formula	symmetry	system	method	remark	result	observed
CaF2	Fm-3m	-	r2SCAN meta-GGA	without LO-TO splitting	highest-frequency Γ mode without LO–TO splitting 328 cm⁻¹	highest zone-centre phonon = 323 cm⁻¹ (fluorite, single crystal, 300 K, Raman spectroscopy)
Fe₂ScSnO₆	P1	-	r2SCAN+U and HSE06	-	highest thickness-shear piezoelectric coupling K² 1.9 %; maximum effective transverse piezoelectric coefficient e31,f 0.79 C m⁻²; largest energy harvesting figure of merit e31,f²/ε 4.5 GPa	-
CuInTeS	Cc	-	r2SCAN+rVV10	-	rms displacement of Cu along the a axis at 298 K 0.136 Å; square root of the b-axis mean-square displacement of Cu at 298 K 0.134 Å; 298 K rms displacement ⟨u_c²⟩^(1/2) of copper atoms 0.127 Å; rms displacement of In along the a axis at 298 K 0.116 Å; square root of the b-axis mean-square displacement of In at 298 K 0.113 Å; 298 K rms displacement ⟨u_c²⟩^(1/2) of indium atoms 0.115 Å	-
BiGaSe₃	Ama2	n-type conduction	r2SCAN with spin–orbit coupling	-	Seebeck coefficient at 300 K and a carrier concentration of 1e+18 cm⁻³ -389 μV K⁻¹; Seebeck coefficient at 300 K and a carrier concentration of 1e+19 cm⁻³ -205 μV K⁻¹; Seebeck coefficient at 300 K and a carrier concentration of 1e+20 cm⁻³ -100 μV K⁻¹; Seebeck coefficient at 300 K and a carrier concentration of 1e+21 cm⁻³ -36 μV K⁻¹	-
HgSnS	P2₁/m	-	r2SCAN with spin–orbit coupling	The undoped crystal's own electrons and holes change the coefficient by 10 μV/K or more up to 10²⁰ per cm³ at 300 K, up to 10²⁰ at 600 K and up to 10²⁰ at 900 K, and the second set's often at heavier doping and lower temperature too. Those values hang on the overlap, and on giving electrons and holes the same relaxation time. r2SCAN can close a real gap. HSE06 gives these bands no gap	S (undoped, highest-σ direction, 300 K) 87 μV K⁻¹; S (undoped, highest-σ direction, 600 K) 98 μV K⁻¹; S (undoped, highest-σ direction, 900 K) 79 μV K⁻¹; intrinsic Seebeck coefficient along the second most conductive axis at 300 K -21 μV K⁻¹; intrinsic Seebeck coefficient along the second most conductive axis at 600 K -56 μV K⁻¹; intrinsic Seebeck coefficient along the second most conductive axis at 900 K -83 μV K⁻¹	-
ordered Hg₀.₅Cd₀.₅O	C2/m	holes in the valence band	r2SCAN with spin–orbit coupling	The undoped crystal's own electrons and holes change the coefficient by 10 μV/K or more up to 10¹⁸ per cm³ at 900 K, and the second set's often at heavier doping and lower temperature too. Those values hang on the gap, and on giving electrons and holes the same relaxation time. r2SCAN usually makes a gap too narrow. HSE06 gives these bands a gap of 1.97 eV	Seebeck coefficient at 900 K and a carrier concentration of 1e+18 cm⁻³ 416 μV K⁻¹; Seebeck coefficient at 900 K and a carrier concentration of 1e+19 cm⁻³ 635 μV K⁻¹; Seebeck coefficient at 900 K and a carrier concentration of 1e+20 cm⁻³ 444 μV K⁻¹; Seebeck coefficient at 900 K and a carrier concentration of 1e+21 cm⁻³ 247 μV K⁻¹	-
NaAg(CN)2	C2/c	-	HSE06 hybrid DFT	-	ε_inf 2.79; refractive index n 1.67; birefringence 0.118; normal-incidence reflectance below the band gap 0.063; high-frequency polarizability α∞ 9.18 Å³ per formula unit	-
Sr₃Ga₂O₆	I4/mmm	-	r2SCAN meta-GGA	-	rms vibrational amplitude of strontium along a single axis at T = 0 K 0.038 Å; rms vibrational amplitude of gallium along a single axis at T = 0 K 0.035 Å; rms vibrational amplitude of oxygen along a single axis at T = 0 K 0.059 Å	-